First-principles data

Te in Pm-3m, at 6 GPa
functional: PET-OMAD-S (machine-learned potential)
volume: 28.3 Å³/atom
observed: Te (P3121) at ambient pressure: volume 33.99 Å³/atom (diffraction)

FePd₂PtNi₄ in P2/m
functional: MACE-MPA-0 (machine-learned potential)
transverse speed of sound in a polycrystal: 2.686 km/s
elastic Debye temperature: 381.3 K

Ca₃NiVO₆ in R3̄c
functional: MACE-MPA-0 (machine-learned potential)
volume: 12.1 Å³/atom

ScVTa₂O₈ in P2
functional: DFT-r2SCAN
magnetic moment: 0.17 μB/atom

Ru3PtAl4 in Pmmm
functional: SevenNet-0 (machine-learned potential)
bulk modulus: 181 GPa

VNi₃Se₄ in P4̄3m
functional: PBEsol+DMFT
calculated band gap: 0.00 eV

In₂MnZnF₆ in Fm3̄m, -1% [110] uniaxial strain
functional: N12
magnetic moment: 0.50 μB/atom

Fe₅Ni₂ in C2/m
functional: DFT-PBEsol
formation energy: 0.03 eV/atom

In₃LaAs₂ in P3̄m1
functional: WC
reflectance at 589 nm: 63.20 %
refractive index at 589 nm: 2.382
extinction coefficient at 589 nm: 3.802
refractive index at 193 nm: 0.649
extinction coefficient at 193 nm: 2.169

RbMgBiCl₆ in P312, at 3 gigapascals
functional: DD-RSH-CAM
onset of strong absorption (10 per μm): 6.416 eV
reflectance at 589 nm: 7.900 %
refractive index at 589 nm: 1.782
extinction coefficient at 589 nm: 0.000
refractive index at 193 nm: 2.644
extinction coefficient at 193 nm: 0.146

Sb2Te3 in R-3c
functional: DFT-r2SCAN
lattice constant a: 7.670 Å
lattice constant c: 21.36 Å
density: 5.735 g/cm³
mean distance to the nearest neighbour: 3.021 Å
longest distance from Sb to its first shell of neighbours: 3.142 Å
observed: Sb2Te3 (trigonal, R-3m): density 6.47 g/cm³

Co₂Pd₂Mn in I4mm
functional: DFT-PBEsol
volume: 12.7 Å³/atom

MgTaCo₂ in Fm3̄m, in the unit cell of MgZrCo₂
functional: PBEsol+DMFT
calculated band gap: 0.00 eV

Cu₂HgGeS₄ in C2
functional: DFT-PBEsol
volume: 19.6 Å³/atom
observed: Cu2HgGeS4 (I-42m): volume 19.84 Å³/atom (diffraction)

RbTlSc₂Se₄ in P6̄m2, in the unit cell of RbTlSc₂S₄
functional: DFT-r2SCAN
shear modulus (Hill average): 36.45 GPa
Young's modulus (Hill average): 94.10 GPa
elastic constant C11: 110.5 GPa
elastic constant C12: 51.48 GPa
elastic constant C13: 55.00 GPa

ScPO₄ in Cmcm
functional: DFT-PBEsol
remark: without LO-TO splitting
highest zone-center phonon: 1135 cm-1

GdCuIn in P6̄2m
functional: SevenNet-l3i5 (machine-learned potential)
formation energy: -0.43 eV/atom

HfTiTa2Si8 in P2, +4.5% shear strain between [001] and [010]
functional: rev-vdW-DF2
calculated band gap: 0.00 eV

VMnCoNi in Pmmm
functional: DFT-PBEsol
remark: doubtful
orbital moment of the most magnetic element: 0.014 μB
shear modulus (Hill average): 124.4 GPa
Young's modulus (Hill average): 315.0 GPa
Poisson's ratio (Hill average): 0.267
longitudinal speed of sound in a polycrystal: 6.754 km/s
transverse speed of sound in a polycrystal: 3.811 km/s

SrZrTeO6 in P312
functional: DFT-PBEsol
static dielectric constant: 11.9

Cu2HgGeS2Te2 in C2
functional: SevenNet-l3i5 (machine-learned potential)
lowest optical phonon at the zone centre (negative if imaginary): 35.36 cm⁻¹

Co₈NiPd in P3m1
functional: DFT-PBEsol
density: 9.726 g/cm³
mean distance to the nearest neighbour: 2.423 Å
lattice constant a: 2.502 Å
lattice constant c: 20.05 Å
mean distance from the Pd site to its 12 nearest neighbours: 2.570 Å

Sn₅C₄O in R3̄m
functional: DFT (LDA)
calculated band gap: 0.00 eV

Au₂NiSn in R3m
functional: BEEF-vdW
calculated band gap: 0.00 eV